Task: estimate the r2SCAN result for Cs2Na2ZrSe4 [C222].
Answer: V/N 37.6 A^3/atom

Task: estimate the OFR2 result for Hf2TaMoGe2 [Pmc21].
Answer: mean density of states in a window of roughly ±0.4 eV centred on EF 0.285 states/eV per atom

Task: estimate the PET-OMat-S (machine-learned potential) result for Sc5Ta4S [I4/mmm].
Answer: V/N 21.1 A^3/atom

Q: What does PBEsol give for ScInSe2 [R-3m]?
A: The C44 is 30.74 GPa, the νH is 0.249, the vL (polycrystal) is 3.930 km s⁻¹, the polycrystalline shear wave velocity is 2.271 km s⁻¹ and the elastic Debye temperature θD is 259.4 K.

Task: estimate the r²SCAN+rVV10+SOC result for Ba5AuZn4 [P4/mmm] (-1.5% uniaxial strain along [100]).
Answer: mean density of states in a window of roughly ±0.2 eV centred on EF 0.835 states/eV per atom

Q: What does r2SCAN give for SrAuAs [P-6m2]?
A: The a-axis length is 4.452 Å, the c is 4.370 Å, the ρ is 7.958 g/cc and the mean distance to the closest neighbouring atom is 2.838 Å.

Experimentally, InS (Pnnm) at ambient pressure has a volume of 23.29 Å³/atom (diffraction).
Task: estimate the SCAN result for InS (indium(II) sulfide) [F-43m] (at 1.5 GPa).
Answer: V/N 29.1 A^3/atom

Task: estimate the LDA result for Pt2NiSi2 [P3m1] (remark: doubtful: it includes the strain energy of another functional's geometry).
Answer: formation energy -0.27 eV/atom

Q: What does RS-DDH give for K2Na3Br5 [C2/m]?
A: The calculated Eg (direct) is 6.915 eV.

Task: estimate the PBEsol result for Mn2NbVO8 [P2/m].
Answer: formation energy -2.21 eV/atom

Task: estimate the r2SCAN result for YZr2Au3 [P4/mmm].
Answer: formation energy -0.64 eV/atom

Q: What does PBEsol give for ordered Sn0.4Ge0.6Se0.4Te0.6 [C2/m]?
A: The formation energy is -0.20 eV/atom.

Q: What does PBEsol+DMFT give for Lu2Fe17 [R-3m]?
A: The largest persistent d-electron local moment in the paramagnet is 1.310 Bohr magnetons, the largest instantaneous d-shell magnetic moment is 2.188 Bohr magnetons and the quasiparticle mass enhancement is 2.628.

Q: What does SOGGA11 give for Sr2Ag2MnO2Se2 [I4/mmm]?
A: The V/N is 19.3 A^3/atom.

Task: estimate the HSE06 result for Nb5Pt [C2/m].
Answer: formation energy -0.31 eV/atom

Q: What does HSE06+D3(BJ) give for Sc2OIBr [C2/m]?
A: The calculated energy gap is 0.62 eV.

Q: What does HSEsol give for Fe3Co6Ni2Pd4 [Cm] (Cm order with 67% unlike pairs)?
A: The calculated energy gap is 0.00 eV.

Task: estimate the r2SCAN result for ordered Si0.5Sn0.5 [F-43m] (+1.5% biaxial strain in the (111) plane, other dimensions held).
Answer: effective mass of electrons 0.13 m₀

Q: What does r2SCAN give for D022 VPt3 [I4/mmm] (+1.2% biaxial strain in the (001) plane) (remark: doubtful)?
A: The E_strained − E_unstrained is 4.895 meV per atom and the mean in-plane stress (negative in compression) is 4.227 GPa.

Task: estimate the r²SCAN+D3(BJ) result for C8O4Te2 [Pca21].
Answer: directional harmonic mean hole mass ⟨1/mh*⟩⁻¹ 1.878 m₀

Q: What does MS1 give for MnAl [Pm-3m] (+0.8% biaxial strain in the (001) plane)?
A: The magnetic moment is 1.54 μB/atom.

Task: estimate the MEAM (force field) result for Cr5Ni [Cmmm].
Answer: VRH shear modulus G 117.0 GPa, E_Hill 291.7 GPa, νH 0.247, vL (polycrystal) 6.805 km s⁻¹, polycrystalline shear wave velocity 3.947 km s⁻¹ and elastic Debye temperature θD 573.7 K

Q: What does SG4 give for Sb3Se3O [P63/m] (remark: doubtful)?
A: The mean density of states in a window of roughly ±0.4 eV centred on EF is 0.302 states/eV per atom.

Q: What does r2SCAN give for Ta5V3N8 [Amm2]?
A: The V/N is 9.9 A^3/atom.

Q: What does PBEsol give for TiMoNiCo5 [Pmm2]?
A: The V/N is 11.2 A^3/atom.

Task: estimate the r2SCAN result for Ti3Au2In [P4/mmm].
Answer: calculated energy gap 0.00 eV

Task: estimate the r2SCAN result for Ba3FeTa2O9 [P-3m1].
Answer: V/N 13.7 A^3/atom

Q: What does PBEsol give for ordered AcY2O4I0.5Br0.5 [I4/mmm] (on the lattice of Ac2La4O8IBr)?
A: The effective mass of electrons is 0.36 m₀.

Q: What does r2SCAN give for MoRuIrO6 [P-3m1] (at 6 GPa)?
A: The a-axis length is 3.467 Å, the c is 16.53 Å, the ρ is 9.363 g/cc, the mean distance to the closest neighbouring atom is 2.074 Å, the d_min(Ru–first shell) is 2.053 Å and the longest center-to-vertex distance in the Ru coordination polyhedron is 2.115 Å.

Q: What does SCAN give for InAl3B2N6 [P3m1] (at 10 GPa)?
A: The directional harmonic mean hole mass ⟨1/mh*⟩⁻¹ is 0.979 m₀.

Task: estimate the SOGGA11-X result for KNa2P [Pmmn].
Answer: calculated energy gap 2.23 eV

Task: estimate the HSE06 result for HgTa2O6 [P42/mnm] (+1.5% biaxial strain in the (001) plane).
Answer: calculated Eg (direct) 3.975 eV, E_strained − E_unstrained 4.474 meV per atom and mean in-plane stress (negative in compression) 3.995 GPa